{"compound": "cubic SbAl3As4", "space_group": "P-43m, No. 215", "method": "r2SCAN meta-GGA", "remark": "doubtful: it includes the strain energy of another functional's geometry", "E_form [eV/atom]": -0.28}
{"compound": "A-type Sc2O3", "method": "DFT (PBEsol)", "E_form [eV/atom]": -3.55, "measured": "Sc2O3 (Ia-3): formation enthalpy = -1908 kJ/mol (298 K, Kubaschewski thermochemical tables)"}
{"compound": "trigonal IrNi", "space_group": "P-3m1, No. 164", "method": "DFT (PBEsol)", "E_form [eV/atom]": 0.10}
{"compound": "tetragonal KMgBi", "space_group": "P4/nmm, No. 129", "method": "DFT (PBE)", "remark": "doubtful: it includes the strain energy of another functional's geometry", "E_form [eV/atom]": -0.48}
{"compound": "rhombohedral Mg3Sn2S2", "space_group": "R-3m, No. 166", "method": "DFT (PBE)", "E_form [eV/atom]": -0.34}
{"compound": "cubic CsK2Bi", "space_group": "Fm-3m, No. 225", "method": "WC", "E_form [eV/atom]": -0.40}
{"compound": "cubic TiPdSi", "space_group": "F-43m, No. 216", "method": "AM05", "E_form [eV/atom]": -0.70}
{"compound": "rhombohedral TiNbMoC2", "space_group": "R3m, No. 160", "method": "DFT (PBEsol)", "E_form [eV/atom]": -0.59}
{"compound": "tetragonal RuIr", "space_group": "P4/mmm, No. 123", "method": "DFT (PBEsol)", "E_form [eV/atom]": -0.03}
{"compound": "VFeSb", "space_group": "F-43m", "method": "DFT-LDA", "E_form [eV/atom]": -0.35}
{"compound": "Mg2AgRh", "space_group": "Fm-3m", "method": "MS2", "E_form [eV/atom]": -0.33}
{"compound": "tetragonal TaTiW2", "space_group": "P4/mmm, No. 123", "method": "r2SCAN meta-GGA", "E_form [eV/atom]": 0.01}